{"formula": "hexagonal Pd12Zr2GeSi3", "sg": "#174", "xc": "PET-OMAD-S (machine-learned potential)", "C44 [GPa]": 47.57, "highest zone-center phonon frequency of the computed cell [1/cm]": 325.1, "Poisson's ratio (Voigt–Reuss–Hill average)": 0.399, "polycrystalline P-wave velocity [km/s]": 4.817, "transverse acoustic velocity vT in polycrystalline form [km/s]": 1.978, "θD^el [K]": 271.8}
{"formula": "rhombohedral ordered Hf0.75Zr0.25N", "sg": "#166", "xc": "PET-MAD-S 1.6 (machine-learned potential)", "C44 [GPa]": 176.2, "Poisson's ratio (Voigt–Reuss–Hill average)": 0.255, "polycrystalline P-wave velocity [km/s]": 5.736, "transverse acoustic velocity vT in polycrystalline form [km/s]": 3.292, "θD^el [K]": 478.6}
{"formula": "hexagonal NbMoB4", "sg": "#191", "xc": "SevenNet-l3i5 (machine-learned potential)", "C44 [GPa]": 67.40}
{"formula": "tetragonal NbRuAl2", "sg": "#119", "xc": "PET-OMAD-S (machine-learned potential)", "C44 [GPa]": 47.69, "Poisson's ratio (Voigt–Reuss–Hill average)": 0.352, "polycrystalline P-wave velocity [km/s]": 5.917, "transverse acoustic velocity vT in polycrystalline form [km/s]": 2.827, "θD^el [K]": 383.9}
{"formula": "rhombohedral Cd4HgSSe4", "sg": "#160", "xc": "Stillinger-Weber (force field)", "C44 [GPa]": 27.17, "Poisson's ratio (Voigt–Reuss–Hill average)": 0.269, "polycrystalline P-wave velocity [km/s]": 3.937, "transverse acoustic velocity vT in polycrystalline form [km/s]": 2.214, "θD^el [K]": 243.9}
{"formula": "trigonal Te", "sg": "P3121", "xc": "PBE+D3(BJ)", "remark": "doubtful", "C44 [GPa]": 41.18, "Poisson's ratio (Voigt–Reuss–Hill average)": 0.268, "observed": "C44 = 30.94 GPa (single crystal), Poisson's ratio = 0.33 (hexagonal)"}
{"formula": "hexagonal Sr4PtAu3As4", "sg": "#194", "xc": "MACE-MPA-0 (machine-learned potential)", "C44 [GPa]": 27.27, "highest zone-center phonon frequency of the computed cell [1/cm]": 189.7, "mixing energy relative to SrPtAs and SrAuAs in the P63/mmc structure [meV per atom]": -1.165}
{"formula": "MgCdSnGeO6", "sg": "R3", "xc": "SevenNet-0+D3(BJ) (machine-learned potential)", "C44 [GPa]": 45.44, "highest zone-center phonon frequency of the computed cell [1/cm]": 644.7, "mixing energy relative to MgCdSn2O6 and MgCdGe2O6 in the R3 structure [meV per atom]": 11.61, "Poisson's ratio (Voigt–Reuss–Hill average)": 0.333, "polycrystalline P-wave velocity [km/s]": 6.148, "transverse acoustic velocity vT in polycrystalline form [km/s]": 3.074}